DFT results

| Compound | Symmetry | Case | experimental value | Theory | θD from the mean sound velocity [K] |
|---|---|---|---|---|---|
| B2 LuAu | Pm3̄m, #221 | - | - | PBEsol | 204.3 |
| GaAlP₂ (gallium aluminum phosphide) | P3m1, #156 | - | - | PBEsol | 465.9 |
| intermetallic NiCuGa | P3m1, #156 | - | - | r2SCAN | 331.8 |
| In2AlAs3 | I-4m2 | - | - | PBEsol | 272.7 |
| Rb₄BrF₃ | Pm3̄m, #221 | - | - | PBEsol | 188.9 |
| intermetallic NiRhAl₂ | P4/mmm, #123 | - | - | LDA | 522.3 |
| strontium disilicide | P3̄m1, #164 | - | SrSi2 (P4332): Debye temperature 380 K (polycrystal, from elastic constants, quoted from Hashimoto et al.) | PBEsol | 372.6 |
| In₂NP | R3m, #160 | - | - | PBEsol | 288.3 |
| MgLi₂O₂ (magnesium lithium oxide) | P3̄m1, #164 | - | - | PBE+D4 | 899.4 |
| sudburyite (PdSb) | P63/mmc | - | - | PBEsol | 237.5 |
| delta′-niobium nitride | P6₃/mmc, #194 | - | NbN (hexagonal epsilon-NbN, P63/mmc): Debye temperature 738 K (ceramic, 300 K, from elastic constants, ultrasonic interferometry) | PBEsol | 753.5 |
| Ge₃Si | P4̄m2, #115 | - | - | PBEsol | 397.7 |
| TiSi₃C₄ | P4̄m2, #115 | - | - | GFN1-xTB (tight binding) | 754.2 |
| MgBeSe₂ (magnesium beryllium selenide) | P3m1, #156 | - | - | PBEsol | 299.6 |
| GaBP₂ | P3m1, #156 | - | - | PBEsol | 611.0 |
| CsCl-type PdCa | - | - | - | PBEsol | 230.5 |
| hcp magnesium | P6₃/mmc, #194 | - | Debye temperature 396 K (hcp, 0 K, calorimetric) | PBE | 383.7 |
| anhydrite (calcium sulfate) | - | - | - | PBEsol | 467.5 |
| intermetallic AgAl₃ | Cmmm, #65 | - | - | PBEsol | 339.5 |
| Ba4S3O | Pm-3m | - | - | PET-OMAD-S (machine-learned potential) | 257.5 |
| HfTaC₂ (hafnium tantalum carbide) | P4/mmm, #123 | - | - | r2SCAN | 583.0 |
| γ-MoC | P-6m2 | at 2.5 GPa | MoC (phase not stated) at ambient pressure: Debye temperature 620 K | PBEsol | 827.3 |
| KYTe2 | R-3m | - | - | PBEsol | 203.3 |
| K₄Br₃F | Pm3̄m, #221 | - | - | PBEsol | 192.3 |
| wurtzite indium nitride | - | (0001) plane strained biaxially by +3% | unstrained InN (P63mc): Debye temperature 660 K (298 K) | PBEsol | 374.1 |
| TiHfCN | P4/mmm, #123 | - | - | r2SCAN | 681.3 |
| RbYTe₂ (rubidium yttrium telluride) | R3̄m, #166 | - | - | LDA | 197.9 |
| B2 RuGa | Pm3̄m, #221 | - | - | r2SCAN | 440.2 |
| intermetallic TiW₂Al | P4/mmm, #123 | - | - | PBEsol | 359.0 |
| RbAg₃Cl₄ (rubidium silver chloride) | Pm3̄m, #221 | - | - | PET-OMAD-S (machine-learned potential) | 169.0 |
| intermetallic Ti₂RuAl | P4/mmm, #123 | constrained to the Ti₂RuCu lattice | - | PBEsol | 454.1 |
| ZnSiO3 | R-3c | - | - | PBEsol | 466.4 |